Measurements on KZnF3 (Pm-3m) find a = 4.055 Å and a density of 4.024 g/cm³ (cubic perovskite, 295 K, X-ray density). At the r2SCAN meta-GGA level, perovskite KZnF₃ shows a lattice parameter a of 4.046 Å, a ρ_calc of 4.047 g cm⁻³, a mean nearest-neighbor separation of 2.191 Å and an average bond length from Zn to its 6 closest atoms of 2.023 Å.